DFT results

HSE12s gives NaNiO2 (space group P21/c) (+1.5% shear strain between [100] and [010]) a largest spin moment on one atom of 0.989 μB, an energy relative to the unstrained cell of 0.447 meV/atom and a shear stress of 1.010 GPa. When unstrained NaNiO2 (monoclinic Jahn-Teller distorted layered structure, C2/m) is measured, the ordered moment is 1 μB (powder, for Ni, neutron diffraction).
HSE06+D3(BJ) predicts that 1T-vanadium disulfide (+2.25% shear, axes [11-20] and [0001]) has a largest spin moment on one atom of 1.137 μB, an energy relative to the unstrained cell of 0.824 meV/atom and a shear stress of 0.709 GPa.
LDA predicts that rhombohedral bismuth ferrite (space group R3c, no. 161) (+2% biaxial strain in (10-10), no Poisson relaxation) has a largest spin moment on one atom of 3.865 μB. When unstrained BiFeO3 (R3c) is measured, the ordered moment is 3.8 μB (for Fe, approximate).
PBEsol+U+SOC gives monoclinic nickel indium sulfide (space group C2/m, no. 12) a largest spin moment on one atom of 1.544 μB and a largest orbital moment on one atom, in size of 0.169 μB.
HSE06 predicts that rhombohedral nickel(II) oxide (space group R-3m, no. 166) has a largest spin moment on one atom of 1.701 μB. In experiments on it, the ordered moment is 1.94 μB (for Ni, 2 K, neutron powder diffraction).
PBEsol+D3(BJ) predicts that orthorhombic copper germanate (space group Pmma, no. 51) (remark: not the ground state) has a largest spin moment on one atom of 0.584 μB.
r2SCAN+rVV10 gives NiGa2S4 (space group I-4) a largest spin moment on one atom of 1.329 μB.
PBEsol+SOC predicts that tetragonal Sc₃CoIn₂ (space group P4/mmm, no. 123) (-1.2% isotropic strain within the (110) plane) has a largest spin moment on one atom of 0.807 μB and a largest orbital moment on one atom, in size of 0.037 μB.
vdW-DF-cx predicts that monoclinic molybdenum triiodide (space group C2/m, no. 12) has a largest spin moment on one atom of 2.481 μB.
SOGGA predicts that VTe2 (space group P-6m2) (+2% biaxial strain in the (0001) plane, other dimensions held) has a largest spin moment on one atom of 0.985 μB.
r2SCAN+rVV10 gives monoclinic K₂CoF₂Br₂ (space group C2/m, no. 12) (+2% biaxial strain in (001), no Poisson relaxation) (remark: doubtful: the cell isn't fully relaxed) a largest spin moment on one atom of 2.560 μB, an energy relative to the unstrained cell of 3.994 meV/atom and a mean in-plane stress, positive in tension of 1.198 GPa.
PBEsol+SOC gives CsNdS2 (space group P63/mmc) (+3% biaxial strain in the (0001) plane, other dimensions held) a largest spin moment on one atom of 2.882 μB and a largest orbital moment on one atom, in size of 2.010 μB.